- tetragonal MoO2: DFT-PBE volume 11.6 Å3/atom; vs observed: volume = 11.02 Å³/atom (diffraction)
- Nb4SiTe4 [Pbam, No. 55]: PBE+D3(BJ) volume 24.3 Å3/atom
- TaMo2 [Fmmm, No. 69]: PET-OMat-S (machine-learned potential) volume 16.5 Å3/atom
- In4Se3S [P2_1, No. 4]: PBEsol+D3 volume 24.6 Å3/atom
- Hf3SiO8 [R-3, No. 148]: DFT-PBEsol volume 10.3 Å3/atom
- MoTiC2 [P-6m2, No. 187]: SevenNet-0 (machine-learned potential) volume 12.2 Å3/atom
- LuNi2B2C [I4/mmm]: DFT-PBEsol volume 10.3 Å3/atom
- HfZrNbGeO8 [Pm]: DFT-PBEsol volume 11.2 Å3/atom
- karrooite (MgTi2O5): DFT-PBE volume 11.6 Å3/atom; vs observed: volume = 11.37 Å³/atom (diffraction)
- Al10Sb5PAs4 [P1]: PET-MAD-S 1.6 (machine-learned potential) volume 25.8 Å3/atom
- MnP-type PtGe [Pnma, No. 62]: DFT (LDA) volume 16.0 Å3/atom; vs observed: volume = 16.08 Å³/atom (diffraction)
- W2MoSi6 [Fmmm, No. 69]: MACE-MPA-0 (machine-learned potential) volume 13.5 Å3/atom
- Sr2TiSnO6 [I4/m]: MACE-MPA-0 (machine-learned potential) volume 12.9 Å3/atom
- SiSn [Imm2]: DFT-r2SCAN volume 28.6 Å3/atom
- Sn2S3Se [C2/m]: PET-OMAD-S+D3(BJ) (machine-learned potential) volume 21.8 Å3/atom
- In3AlP4 [Amm2, No. 38]: DFT-PBE volume 24.9 Å3/atom
- KMgSb [P6_3mc, No. 186]: MACE-MPA-0 (machine-learned potential) volume 40.9 Å3/atom; vs observed: KMgSb (P4/nmm): volume = 31.65 Å³/atom (diffraction)
- GaAlSb2 [Cm, No. 8]: SevenNet-0+D3(BJ) (machine-learned potential) volume 29.0 Å3/atom
- Zn3Se2S [Imm2, No. 44]: BLYP volume 24.0 Å3/atom
- Ta2O5 [Cmmm, No. 65]: DFT-PBE volume 14.2 Å3/atom; vs observed: Ta2O5 (Pmmm): volume = 12.73 Å³/atom (diffraction)
- ZrSe3 [P2_1/m, No. 11]: PBE+D3(BJ) volume 23.1 Å3/atom; vs observed: volume = 23.74 Å³/atom (diffraction)
- Ga2TeSe [R3m]: SevenNet-0+D3(BJ) (machine-learned potential) volume 27.1 Å3/atom
- In2PAs [P3m1, No. 156]: DFT-PBEsol volume 26.6 Å3/atom
- Ga4AlP4As [R3m, No. 160]: SevenNet-l3i5 (machine-learned potential) volume 21.3 Å3/atom